PBEsol predicts that GaBiO4 in Cmmm has an energy of formation of -1.30 eV per atom.
rev-vdW-DF2 gives Ta3VSe10 in Pm an energy of formation of -0.37 eV per atom.
r2SCAN+SOC gives PtCu4 in I4/mmm (remark: doubtful: it includes the strain energy of another functional's geometry) an energy of formation of -0.06 eV per atom.
mBEEF predicts that Bi4O4TeS in Cmmm (remark: doubtful: it includes the strain energy of another functional's geometry) has an energy of formation of -0.89 eV per atom.
SCAN predicts that MgHfO3 in R-3 has an energy of formation of -3.54 eV per atom.
PET-OMat-S (machine-learned potential) gives Cu4Sn3Pb5 in P-43m an energy of formation of 0.11 eV per atom.
PBEsol gives SrIr2SnSb in P4/nmm an energy of formation of -0.48 eV per atom.
r2SCAN predicts that Ag2SnS2Te in Cmc21 (remark: doubtful: it includes the strain energy of another functional's geometry) has an energy of formation of -0.25 eV per atom.
SevenNet-l3i5 (machine-learned potential) predicts that CdSrCa3O5 in Cm has an energy of formation of -2.52 eV per atom.
r2SCAN gives YAgSi in Pnma an energy of formation of -0.64 eV per atom.
r2SCAN+SOC predicts that CaRhZn in Pnma (remark: doubtful: it includes the strain energy of another functional's geometry) has an energy of formation of -0.47 eV per atom.
r2SCAN predicts that Au8Ag3Ga2 in Cmmm has an energy of formation of -0.06 eV per atom.
r2SCAN+rVV10 gives MgSc2Pd3 in P4/mmm an energy of formation of -0.86 eV per atom.
LDA predicts that Tl2S2Te in Cmc21 (remark: doubtful: it includes the strain energy of another functional's geometry) has an energy of formation of -0.19 eV per atom.
SevenNet-l3i5+D3(BJ) (machine-learned potential) predicts that Nb2CSTe in P3m1 has an energy of formation of -0.75 eV per atom.
r2SCAN predicts that TiCu4 in I4/m (remark: doubtful: it includes the strain energy of another functional's geometry) has an energy of formation of -0.08 eV per atom. Experimentally, TiCu4 (Pnma) has a formation enthalpy of -27.65 kJ/mol, or -0.05731 eV/atom (calorimetry).
MACE-MPA-0 (machine-learned potential) predicts that VMnGa in I4mm has an energy of formation of -0.25 eV per atom.
vdW-DF3-opt1 gives Ca2CdAsBi in Cmc21 (remark: doubtful: it includes the strain energy of another functional's geometry) an energy of formation of -0.84 eV per atom.
PBEsol gives Mg6Sn2O in P-3m1 an energy of formation of -0.67 eV per atom.
HSE06 predicts that MgHgZn2Se4 in I-42m has an energy of formation of -0.85 eV per atom.
PET-MAD-S 1.6 (machine-learned potential) predicts that BaMgAu2Ga in I-4m2 (remark: doubtful: it relaxed to a cell whose proportions differ from the given one's by over 8%) has an energy of formation of -0.67 eV per atom.
rVV10 predicts that a two-dimensional structure of KSnFBr2 in P21/m (1-layer slab) has an energy of formation of -1.82 eV per atom.
PET-MAD-S 1.6+D3(BJ) (machine-learned potential) gives AlIn5Ga2Te4Se4 in Pm an energy of formation of -0.53 eV per atom.
PBEsol gives Hf5Ti3Ru2 in P1 an energy of formation of -0.26 eV per atom.
BEEF-vdW predicts that Y4Ag2ZnAl in R-3m (remark: doubtful: it includes the strain energy of another functional's geometry) has an energy of formation of -0.34 eV per atom.
PET-OMat-S+D3(BJ) (machine-learned potential) predicts that a two-dimensional structure of ordered AuBr0.5I0.5 in P42cm (1-layer slab) has an energy of formation of -0.12 eV per atom.
r2SCAN+D3(BJ) predicts that Mg2AlGaS5 in C2/m has an energy of formation of -1.39 eV per atom.
OFR2 gives TiRhAs in P-62m (remark: doubtful: it includes the strain energy of another functional's geometry) an energy of formation of -0.86 eV per atom.
LDA predicts that Sr3CaPd2Ni2As8 in Cm (remark: doubtful: it includes the strain energy of another functional's geometry) has an energy of formation of -0.78 eV per atom.
PET-OMat-S (machine-learned potential) gives GeAs5 in C2/m an energy of formation of 0.14 eV per atom.
SevenNet-l3i5 (machine-learned potential) predicts that Cs3AlGa2Bi3H3 in R3 has an energy of formation of -0.29 eV per atom.
PET-MAD-S 1.6 (machine-learned potential) gives Sr3Ca3SnSi2 in P-62c an energy of formation of -0.60 eV per atom.